DFT results

Ru5CuAl6 in Cmmm, -3.6% uniaxial strain along [001] by PBEsol -> volume 13 Å³/atom
tetragonal Cu₂HfHgS₄ in No. 121 by PBE -> calculated band gap 0.5 eV
hexagonal Sn₂V in No. 181 by PBEsol -> volume 19 Å³/atom [measured: Sn2V (Fddd): volume 20.24 Å³/atom (diffraction)]
hexagonal GaInSc₂Se₆ in No. 187 by LDA -> volume 25 Å³/atom
3R-tungsten disulfide by LDA -> calculated smallest direct gap 1.897 eV [measured: smallest direct gap 2.06 eV (3R, 77 K, A exciton transition energy, exciton binding not added)]
monoclinic Co₂Fe₂NiPd₃ in No. 10, under biaxial strain of +1.6% in the (001) plane by PBEsol -> density of states within about 0.2 eV of the Fermi level 0.953 states/eV per atom, spin polarisation near the Fermi level -69.22 %, largest spin moment on one atom 2.939 μB
MoS₄W, 2D sheet, isotropic in-plane strain of +3% by rev-vdW-DF2 -> ionization potential 5.9 eV
trigonal GeO₈Ti₃ in No. 149, -1.5% axial strain in the [0001] direction by PBEsol (remark: without LO-TO splitting) -> highest zone-center phonon 1024 cm-1
rhombohedral CoMn in No. 166 by PET-OMat-S (machine-learned potential) -> volume 10 Å³/atom
monoclinic GeSi₃Ti₂Zr₂ in No. 6, sheared by +2.25% between the [100] and [001] axes by optB88-vdW -> density of states within about 0.2 eV of the Fermi level 0.287 states/eV per atom
ReSSe, 2D sheet by PBEsol (remark: doubtful) -> work function 4.9 eV
tetragonal O₉Pb₃SnTi₂ in No. 99, under biaxial strain of -2.4% in the (001) plane by HSE06 -> calculated band gap 2.6 eV